With PBE+U, we obtain for Na4TlMnO4 (Pmn2_1) a net moment of 0.40 μB per atom.

With GFN1-xTB (tight binding), we obtain for wurtzite GaP (P63mc) a volume of 22.5 Å³ per atom. As measured, GaP (F-43m) has a volume of 20.24 Å³/atom (diffraction).

Calculations on zinc-blende AlP (F-43m) with GW (G₀W₀@PBE) yield a theoretical band gap of 2.40 eV. As measured, it has a band gap of 2.42 eV (298 K).

With PBEsol, we obtain for Ag2NiSn (Fm-3m) (at 3 GPa) a volume of 15.9 Å³ per atom.

Calculations on CdZnO2 (P3m1) (-1% biaxial strain in the (0001) plane) with PBE yield a lowest optical phonon at the zone centre (negative if imaginary) of 64.32 cm⁻¹.

With PBE, we obtain for KCuH2O2 (Amm2) (at 6 GPa) a lattice constant a of 3.460 Å, a lattice constant b of 3.676 Å, a lattice constant c of 10.07 Å, a density of 3.545 g/cm³, a mean distance to the nearest neighbour of 1.392 Å and a mean distance from the Cu site to its first shell of neighbours of 2.011 Å.

With HSE06, we obtain for NaInS2 (R-3m) a theoretical smallest direct gap of 2.994 eV.

With PBE, we obtain for Li2NiFeO4 (I-4m2) an energy of formation of -1.44 eV per atom.

Calculations on AgCo2Sn (Pmm2) with r2SCAN yield a density of states within about 0.2 eV of the Fermi level of 0.638 states/eV per atom, a spin polarisation near the Fermi level of -54.88 % and a largest spin moment on one atom of 1.939 μB.

With PBE, we obtain for cubic spinel copper chromite a density of 5.249 g/cm³, a mean distance to the nearest neighbour of 1.987 Å, a lattice constant a of 8.368 Å and a mean distance from the Cu site to its 4 nearest neighbours of 2.014 Å. When it is measured, a = 8.35 Å (spinel). When CuCr2O4 (phase not stated) is measured, the density is 5.4 g/cm³ (tetragonal crystals).

Calculations on RuFeS4 (P2/m) (biaxially strained by +1.5% in the (010) plane, cell otherwise fixed) with PBEsol yield a lowest optical phonon at the zone centre (negative if imaginary) of 177.7 cm⁻¹.

Calculations on CaZrPd4Bi2 (R-3m) ((0001)-plane biaxial strain: +1.5%) with PBEsol yield a strain normal to the (0001) plane of -1.513 %.